tetragonal La$_2$Sc$_2$Bi$_2$P in I4/mmm, No. 139 was studied in PET-MAD-S 1.6 (machine-learned potential), where its arithmetic mean of the Voigt and Reuss shear moduli equals 27.42 GPa, its Young's modulus E in the Hill approximation equals 71.29 GPa, its stiffness matrix element C11 equals 134.1 GPa, its stiffness matrix element C12 equals 27.53 GPa, its stiffness matrix element C13 equals 19.84 GPa and its stiffness matrix element C33 equals 132.2 GPa.

A neutral H vacancy in a sheet of H2Cd2O3 (28-atom cell) was studied in HISS, where its calculated gap between the highest occupied and lowest unoccupied levels equals 2.067 eV, its M$_{tot}$ per cell equals 1 μB and its maximum spin magnetic moment on a single atom equals 0.830 μB.

The (010) surface of monoclinic Be$_2$HgZnS$_4$ in Cm, No. 8 (9.2 Å thick film) was studied in HSEsol, where its IP equals 6.51 eV.

Al at the Ni position (Al$_\text{Ni}$) in tetragonal TiNiAg in I4mm, No. 107 (on 1 of 9 sublattice sites) was studied in r2SCAN+rVV10, where its mean density of states in a window of roughly ±0.4 eV centred on E$_F$ equals 0.528 states/eV per atom.

tetragonal Hf$_2$CrN$_3$ in I4/mmm, No. 139 was studied in PET-OMat-S (machine-learned potential) (remark: without LO-TO splitting), where its highest Γ-point phonon frequency equals 670 cm⁻¹.

Within PBEsol, tetragonal chromium phosphide in I4$_1$md, No. 109 is found to have a volume per atom of 11.9 Å³ per atom. In the lab, CrP (Pnma) shows a volume of 12.47 Å³/atom (diffraction).

Within r2SCAN, a neutral vacant Ga site (Va$_\text{Ga}$) (next to 10 Al and 2 Ga) in monoclinic Ga$_5$Al$_7$ in C2/m, No. 12 (36-atom supercell) is found to have a mean density of states in a window of roughly ±0.4 eV centred on E$_F$ of 0.380 states/eV per atom.

Within optPBE-vdW, BaIrO3 in C2/c is found to have a mean density of states in a window of roughly ±0.4 eV centred on E$_F$ of 0.608 states/eV per atom.

Within PET-MAD-S 1.6 (machine-learned potential), tetragonal TiNb$_2$Ru$_3$ in P4/mmm, No. 123 is found to have a formation energy per atom of -0.45 eV per atom.

A neutral vacant S site (Va$_\text{S}$) in trigonal Mg$_3$Cd$_3$STe$_5$ in P3m1, No. 156 (48-atom supercell) was studied in PBEsol+D3(BJ), where its calculated largest gap near E$_F$ equals 0.612 eV and its calculated gap between the highest occupied and lowest unoccupied levels equals 0.612 eV.

A (110) film of Ba2AuSb (about 12 Å thick (on the ordered crystal's own axes)) was studied in HSE06, where its IP equals 3.14 eV.

Within HSE12s, SrZn2 in P63/mmc is found to have a calculated energy band gap of 0.00 eV.